Computed values

Zn4GeSiO8 (space group I-4), uniaxial strain ε = +3% along [100] / GGA-PBEsol / calculated E_gap: 2.2 eV
Ti2ZrHfN2 (space group P21), ε_biax = -1.2% in the (010) plane / LDA / electronic density of states near the Fermi level (within about 0.4 eV): 0.526 states/eV per atom
SnHfSr2O6 (space group I4/m), ε_biax = -1% in the (001) plane / GGA-PBEsol / strain energy: 2.736 meV per atom / half-trace of the in-plane stress tensor (compression negative): -3.098 GPa
LaCuPS (space group P4/nmm) / MACE-MPA-0 (machine-learned potential) (remark: without LO-TO splitting) / maximum zone-center phonon frequency (no LO-TO splitting): 305 1/cm
YAlO3 (space group R32) / HSE06@PBE / calculated E_gap: 6.0 eV
W2TaN3 (space group P-3m1) / SevenNet-l3i5 (machine-learned potential) / lowest zone-center optical phonon frequency (negative if imaginary): -121.7 1/cm
TiZr2HfSe8 (space group I-42m) / SevenNet-0+D3(BJ) (machine-learned potential) / lowest zone-center optical phonon frequency (negative if imaginary): 54.74 1/cm
ordered Si0.5Ge0.5 (space group Pmma), uniaxial strain ε = -2.4% along [001] / Tersoff (force field) / volume per atom: 21 A^3/atom
CdCaGeP2 (space group P63mc), +2% strain along the [11-20] axis, no transverse cell relaxation / GGA-PBEsol (remark: without LO-TO splitting) / maximum zone-center phonon frequency (no LO-TO splitting): 297 1/cm
monoclinic NaOH (space group P21/m), +1% biaxial strain in the (001) plane / PET-MAD-S 1.6 (machine-learned potential) / strain energy: 0.671 meV per atom / half-trace of the in-plane stress tensor (compression negative): 1.030 GPa
Al5Ti3 (space group Pmmm), +2% strain along the [100] axis, no transverse cell relaxation / GGA-PBEsol / average nearest-neighbour interatomic distance: 2.765 Å / smallest first-neighbour distance of aluminum: 2.745 Å / longest Al bond length in the first coordination shell: 2.924 Å
Sn3Ag2Au3Pd4 (space group P-3m1), ε_biax = +2.4% in the (11-20) plane / GGA-PBEsol / electronic density of states near the Fermi level (within about 0.4 eV): 0.401 states/eV per atom / strain energy: 7.903 meV per atom / half-trace of the in-plane stress tensor (compression negative): 2.978 GPa
Al2TlKH8 (space group Cmmm) / PET-MAD-S 1.6 (machine-learned potential) / lowest zone-center optical phonon frequency (negative if imaginary): -67.09 1/cm
TiWS2Se2 (space group P3m1), pressurized to 3 GPa / rev-vdW-DF2 / a-axis lattice constant: 3.307 Å / c-axis lattice parameter: 11.76 Å / theoretical density: 6.765 g/cm^3 / average nearest-neighbour interatomic distance: 2.449 Å / smallest first-neighbour distance of selenium: 2.531 Å / longest Se bond length in the first coordination shell: 2.564 Å
Cs2PbSnBr6 (space group P4/mmm) / GGA-PBE / a-axis lattice constant: 5.962 Å / c-axis lattice parameter: 11.92 Å / theoretical density: 4.200 g/cm^3 / average nearest-neighbour interatomic distance: 3.209 Å / smallest first-neighbour distance of cesium: 4.183 Å / longest Cs bond length in the first coordination shell: 4.245 Å
MgCdC2S6 (space group R-3), ε_biax = -0.5% in the (0001) plane / r²SCAN / calculated minimum direct band gap: 1.584 eV
arsenic(III) selenide, two-dimensional structure, lattice fixed to that of Sb2Se3 / HSE06@PBE / calculated E_gap: 0.8 eV
β-tin(II) selenide (space group Cmcm), ε_biax = -0.8% in the (010) plane / HSE06@PBE (remark: doubtful) / calculated E_gap: 0.5 eV [lab value: unstrained SnSe (orthorhombic (GeS-type, Pnma)): band gap = 0.99 eV (single crystal, 20 K, x-polarised optical absorption)]
Ni3SrRb4F12 (space group R-3m) / PBE+U / heat of formation: -2.9 eV/atom
MgCdZnO3 (space group P3m1) / GGA-PBEsol / a-axis lattice constant: 3.340 Å / c-axis lattice parameter: 16.45 Å / theoretical density: 5.226 g/cm^3 / average nearest-neighbour interatomic distance: 1.999 Å
Cd2SSe (space group P4/mmm) / GGA-PBEsol / shear modulus (VRH average): 34.32 GPa / polycrystalline Young's modulus (Hill): 89.68 GPa / isotropic Poisson ratio (VRH): 0.306 / polycrystalline longitudinal sound velocity: 4.317 km s⁻¹ / shear sound speed (polycrystalline): 2.280 km s⁻¹ / Debye temperature from elastic wave velocities: 274.6 K
InBiSe2Te, two-dimensional structure, biaxially strained in plane by -1% / revPBE+D3 / calculated minimum direct band gap: 1.240 eV
GeSi2N4 (space group Cc), -2.25% biaxial strain in the (001) plane / mBJ / electron effective mass: 0.53 m0
ReSnS2Se2 (space group P3m1), (0001) plane strained biaxially by +1.5%, remaining dimensions unchanged / r²SCAN / calculated E_gap: 0.0 eV
KMgSb (space group P4/nmm), -3% biaxial strain in the (001) plane / PET-MAD-S 1.6 (machine-learned potential) / strain energy: 9.637 meV per atom / half-trace of the in-plane stress tensor (compression negative): -1.708 GPa
InCuI4 (space group P-3m1), ε_biax = -2.4% in the (0001) plane / PBE+D3(BJ) (remark: doubtful) / electronic density of states near the Fermi level (within about 0.4 eV): 0.742 states/eV per atom
GaInSSe, two-dimensional structure / BLYP (remark: doubtful) / conduction band minimum below the vacuum level: 4.8 eV
AlGaB2N4 (space group P3m1) / SevenNet-0 (machine-learned potential) / shear modulus (VRH average): 113.8 GPa / polycrystalline Young's modulus (Hill): 297.6 GPa / c11: 394.4 GPa / c12: 196.0 GPa / c13: 140.4 GPa / c33: 593.6 GPa
Mo2W (space group P-3m1) / r²SCAN / volume per atom: 16 A^3/atom
TiIrSi2 (space group P21/m), +1% biaxial strain in the (001) plane / r²SCAN / electronic density of states near the Fermi level (within about 0.2 eV): 0.461 states/eV per atom / strain energy: 2.117 meV per atom / half-trace of the in-plane stress tensor (compression negative): 2.538 GPa
ordered Hf0.75Zr0.25O2 (space group P-4m2) / GW (G0W0@PBE) / calculated minimum direct band gap: 6.080 eV
GeSi3O8 (space group C2/m), +3% biaxial strain in the (100) plane / GGA-PBE / hole effective mass (harmonic mean over directions): 1.387 m0 / half-trace of the in-plane stress tensor (compression negative): 14.85 GPa